In2BP3 (I-4m2); PBEsol; elastic stiffness coefficient c33: 155.1 GPa; elastic stiffness coefficient c44: 48.47 GPa; isotropic Poisson ratio (VRH): 0.298; empirical Vickers hardness estimate: 6.057 GPa; longitudinal acoustic velocity (polycrystalline average): 5.501 km/s; aggregate shear-wave velocity VS: 2.953 km/s
ordered Sn0.2Ge0.8Se0.8Te0.2 (R3m), -0.75% (0001) biaxial strain; SevenNet-l3i5 (machine-learned potential); strain energy: 0.554 meV per atom; average in-plane stress (tensile positive): -0.459 GPa
Ta2Ti3VC3 (P3m1); r2SCAN; ρ_calc: 8.420 g/cm3; average nearest-neighbor distance ⟨dNN⟩: 2.117 Å; unit cell dimension a: 3.046 Å; lattice constant c: 14.54 Å; mean distance d_avg of the 3 nearest atoms from the Ti site: 2.120 Å
Hg3ZnSTe3 (R3m); LDA; heat of formation: -0.21 eV/atom
Ag5BiF8 (C2/m); HSE12s+SOC; computed VBM–CBM gap: 3.69 eV
ordered Ga0.5Al0.5P0.5Sb0.5 (Pmc21); HSE06; unit cell dimension a: 4.095 Å; b lattice parameter: 7.092 Å; lattice constant c: 6.743 Å; ρ_calc: 4.230 g/cm3; average nearest-neighbor distance ⟨dNN⟩: 2.449 Å; average distance d_avg from Ga to the 4 nearest atoms: 2.536 Å
Li2SrSiS4 (I-42m); PBEsol; K0: 46 GPa
VCrTi2Ta2C6 (C2); r2SCAN+rVV10 (remark: doubtful); atomic volume: 10.1 Å³ per atom
Rb2PoCl6 (Fm-3m); MS-B86bl; heat of formation: -1.32 eV/atom
ordered Sn0.125Ge0.125Si0.75 (Amm2); MS2 (remark: doubtful: it includes the strain energy of another functional's geometry); heat of formation: 0.10 eV/atom
Ti5Al2 (C2/m), at 6 GPa; r2SCAN+rVV10; D(E) averaged from about 0.2 eV below to about 0.2 eV above EF: 0.905 states/eV per atom
ordered K0.75Rb0.25SrBi (I4mm); PBEsol (remark: doubtful); average high-frequency dielectric constant: 7.160; polarization-averaged long-wavelength refractive index: 2.676
ordered Ti0.5Hf0.5WN2 (Pmm2); optPBE-vdW; computed VBM–CBM gap: 0.00 eV
Cu3N (Pm-3m); r2SCAN; atomic volume: 13.6 Å³ per atom [experimental value: volume 13.87 Å³/atom (diffraction)]
Au (Fm-3m), -1.5% uniaxial strain along [001]; PET-MAD-S 1.6 (machine-learned potential); strain energy: 0.558 meV per atom; uniaxial normal stress (compression negative): -0.633 GPa
La6AsP2Sb3 (C2/m); r2SCAN; atomic volume: 31.8 Å³ per atom
ordered Hf0.5Zr1.5TaN3 (P-6m2); r2SCAN (remark: doubtful); phonon-limited resistivity along the c axis at 300 K: 28.73 μΩ·cm
WTi2Si6 (C222); PBEsol (remark: without LO-TO splitting); maximum zone-center phonon frequency (no LO-TO splitting): 420 cm-1
Sn3MnO (Pm-3m); PBEsol; computed VBM–CBM gap: 0.00 eV
L12 NiAu3 (Pm-3m); WC; D(E) averaged from about 0.2 eV below to about 0.2 eV above EF: 0.756 states/eV per atom; energy relative to the P4/mmm phase: 53.88 meV per atom
LaNi2Sn (R-3m); vdW-DF-C09; D(E) averaged from about 0.2 eV below to about 0.2 eV above EF: 0.805 states/eV per atom; average band velocity magnitude at EF: 3.737 10⁵ m/s
MnFe2Ni (I4/mmm), +2% biaxial strain in the (001) plane, other dimensions held; HSE12s; computed VBM–CBM gap: 0.00 eV
BaZnGe (P63/mmc), +2.4% biaxial strain in the (0001) plane; r2SCAN; lowest optical phonon frequency at Γ (imaginary shown as negative): 64.75 cm-1
AgTaO3 (C2/m), -1.6% (010) biaxial strain; r2SCAN; distance from oxygen to the furthest atom in its first coordination sphere: 2.253 Å; out-of-plane strain ε⊥ for the (010) orientation: 1.686 %
TaIrSi (F-43m), uniaxial ε_[111] = -4.5%, ε⊥ = 0; PET-MAD-S 1.6 (machine-learned potential); strain energy: 41.70 meV per atom; uniaxial normal stress (compression negative): -17.82 GPa
zinc-blende BeSe (F-43m); HLE16; computed VBM–CBM gap: 4.11 eV [experimental value: band gap 4.0 eV]
Zn2TiGeO6 (R3); PBEsol; lowest optical phonon frequency at Γ (imaginary shown as negative): 101.9 cm-1
BaPb2SnTe4 (P4/mmm); DD-RSH-CAM; computed direct gap Eg,dir: 0.970 eV
Cu2PS4 (I-42m), +1.2% biaxial strain in the (001) plane; r2SCAN; atomic volume: 19.5 Å³ per atom
ordered Ba0.5Ca2.5SiO (Imm2); r2SCAN; computed VBM–CBM gap: 0.30 eV
marcasite-type RuN2; PBEsol; distance from ruthenium to the furthest atom in its first coordination sphere: 2.083 Å
CsAu2Cl2I (P21/m); PBEsol; computed VBM–CBM gap: 1.07 eV